compound; space group; case; theory; remark; result; experiment
Cu₂PdCa; R3m, no. 160; -; SOGGA; -; "DOS within ~0.2 eV of E_F 0.371 states/eV per atom; mean Fermi speed 6.972 10⁵ m/s"; -
ZnSb₂; I4₁22, no. 98; -; r2SCAN; -; DOS within ~0.2 eV of E_F 0.065 states/eV per atom; -
ZnCuPtSc; F4̄3m, no. 216; -; r2SCAN; -; "DOS within ~0.2 eV of E_F 0.469 states/eV per atom; mean Fermi speed 6.814 10⁵ m/s"; -
GeSi; Iba2, no. 45; -; r2SCAN+rVV10+SOC; -; DOS within ~0.2 eV of E_F 0.082 states/eV per atom; -
Rh₅Cr; Cmmm, no. 65; -; PBEsol; -; "DOS within ~0.2 eV of E_F 0.957 states/eV per atom; degree of spin polarisation around E_F 22.23 %; Hill-averaged shear modulus G_H 173.0 GPa; E_Hill 430.9 GPa; maximum local spin moment 1.266 Bohr magnetons; Hill-averaged Poisson ratio 0.245"; -
InAuMg; F4̄3m, no. 216; -; MS0; -; "DOS within ~0.2 eV of E_F 0.378 states/eV per atom; mean Fermi speed 11.11 10⁵ m/s"; -
ZnNiBa₂As₂; P6̄m2, no. 187; -; HSE06; -; DOS within ~0.2 eV of E_F 0.492 states/eV per atom; -
Al₃MoTi₄; I4/mmm, no. 139; -; HSE06; -; DOS within ~0.2 eV of E_F 0.574 states/eV per atom; -
RhPtHf₄; P4/mmm, no. 123; -; r2SCAN; -; "DOS within ~0.2 eV of E_F 0.660 states/eV per atom; intraband plasma frequency ω_p (isotropic average) 4.820 eV; ω_p (basal plane) 5.002 eV; c-axis Drude plasma frequency 4.435 eV; mean ρ_0 × λ over crystal directions 11.24 10⁻¹⁶ Ω m²; ρ_0λ within the basal plane 10.62 10⁻¹⁶ Ω m²"; -
LuPd2Ga2; I4/mmm; on the lattice of LuPd2Si2; r2SCAN; -; "DOS within ~0.2 eV of E_F 0.543 states/eV per atom; intraband plasma frequency ω_p (isotropic average) 5.379 eV; ω_p (basal plane) 5.137 eV; c-axis Drude plasma frequency 5.833 eV; mean ρ_0 × λ over crystal directions 10.69 10⁻¹⁶ Ω m²; ρ_0λ within the basal plane 9.986 10⁻¹⁶ Ω m²"; -
Cu₂TiGe; P4/mmm, no. 123; -; HSE06; -; "DOS within ~0.2 eV of E_F 0.313 states/eV per atom; mean Fermi speed 5.286 10⁵ m/s; Hill-averaged shear modulus G_H 56.29 GPa; E_Hill 147.6 GPa; c11 193.9 GPa; c12 151.8 GPa"; -
CrB-type niobium monoboride; Cmcm, no. 63; -; r2SCAN; -; "DOS within ~0.2 eV of E_F 0.226 states/eV per atom; mean Fermi speed 6.194 10⁵ m/s"; -
AlCdBa; I4/mmm, no. 139; -; WC; -; DOS within ~0.2 eV of E_F 0.647 states/eV per atom; -
AlCu₂Mn; Fm3̄m, no. 225; constrained to the MnNi₂Al lattice; r2SCAN; -; "DOS within ~0.2 eV of E_F 0.287 states/eV per atom; mean Fermi speed 8.610 10⁵ m/s; degree of spin polarisation around E_F -2.62 %; maximum local spin moment 3.689 Bohr magnetons"; unstrained AlCu2Mn (Fm-3m): ordered moment = 3.7 μB (for Mn, 77 K, neutron diffraction)
Rh₂Re; Cmcm, no. 63; ε_biax = +2% in the (010) plane; BEEF-vdW; -; "DOS within ~0.2 eV of E_F 0.737 states/eV per atom; ΔE vs. the undeformed cell 19.52 meV per atom; mean in-plane stress (negative in compression) 10.76 GPa"; -
Sn₂Cu₂PdAg₃; Amm2, no. 38; -; LDA; -; DOS within ~0.2 eV of E_F 0.330 states/eV per atom; -
ZnBa; Pm3̄m, no. 221; -; r2SCAN; -; "DOS within ~0.2 eV of E_F 0.758 states/eV per atom; mean Fermi speed 6.250 10⁵ m/s"; -
MoVSi₃Ge; Cm, no. 8; (100) biaxial strain, ε_∥ = +4.5%, ε_⊥ = 0; r2SCAN; -; "DOS within ~0.2 eV of E_F 0.371 states/eV per atom; ΔE vs. the undeformed cell 67.89 meV per atom; mean in-plane stress (negative in compression) 16.13 GPa"; -
Au₂Mo; Fd3̄m, no. 227; -; r2SCAN; -; "DOS within ~0.2 eV of E_F 1.066 states/eV per atom; intraband plasma frequency ω_p (isotropic average) 4.283 eV"; -
NiCaSi; P4/nmm, no. 129; -; OFR2; -; DOS within ~0.2 eV of E_F 0.645 states/eV per atom; -
SbB₃P₂As₂; P3m1, no. 156; -; r2SCAN+D3(BJ)-ATM+SOC; -; DOS within ~0.2 eV of E_F 0.112 states/eV per atom; -
CuMgBa; P6̄m2, no. 187; -; SG4; -; "DOS within ~0.2 eV of E_F 0.653 states/eV per atom; mean Fermi speed 5.113 10⁵ m/s; intraband plasma frequency ω_p (isotropic average) 4.208 eV; ω_p (basal plane) 4.567 eV; c-axis Drude plasma frequency 3.380 eV; mean ρ_0 × λ over crystal directions 16.93 10⁻¹⁶ Ω m²"; -
MgMnCo2; P4/mmm; -1.5% biaxial strain in the (001) plane; TM; -; "DOS within ~0.2 eV of E_F 0.729 states/eV per atom; mean Fermi speed 2.402 10⁵ m/s; degree of spin polarisation around E_F 47.66 %; maximum local spin moment 2.082 Bohr magnetons; ΔE vs. the undeformed cell 3.039 meV per atom; mean in-plane stress (negative in compression) -3.393 GPa"; -
Co₈Ru; I4/mmm, no. 139; -; HSE06; doubtful: the cell isn't fully relaxed; "DOS within ~0.2 eV of E_F 0.300 states/eV per atom; degree of spin polarisation around E_F -30.62 %; maximum local spin moment 2.190 Bohr magnetons"; -
cobalt monosilicide (CoSi); C2/m, no. 12; constrained to the PtSi lattice; r2SCAN; -; "DOS within ~0.2 eV of E_F 0.738 states/eV per atom; mean Fermi speed 3.693 10⁵ m/s"; -
Ti₂MgC; R3m, no. 160; -; optB86b-vdW; -; "DOS within ~0.2 eV of E_F 0.718 states/eV per atom; mean Fermi speed 2.660 10⁵ m/s"; -
SnZnPb₂Te₄; R3m, no. 160; -; TASK; -; DOS within ~0.2 eV of E_F 0.035 states/eV per atom; -
MnTi₃Ta₂; R3̄m, no. 166; -; r2SCAN+rVV10; -; DOS within ~0.2 eV of E_F 0.822 states/eV per atom; -
WVSe2Te2; P3m1; -; LAK; -; "DOS within ~0.2 eV of E_F 0.149 states/eV per atom; degree of spin polarisation around E_F 7.93 %; maximum local spin moment 1.142 Bohr magnetons"; -
V3C2N; Immm; -; HISS; -; "DOS within ~0.2 eV of E_F 0.372 states/eV per atom; Hill-averaged shear modulus G_H 244.8 GPa; E_Hill 599.7 GPa; Hill-averaged Poisson ratio 0.225; polycrystalline longitudinal sound velocity 10.52 km s⁻¹; S-wave velocity of the polycrystalline material 6.267 km s⁻¹"; -
Au; Im-3m; -; LDA; -; "DOS within ~0.2 eV of E_F 0.288 states/eV per atom; mean Fermi speed 13.75 10⁵ m/s"; -
IrTi₃Zr₂; R3̄m, no. 166; -; LDA (VWN); -; DOS within ~0.2 eV of E_F 1.119 states/eV per atom; -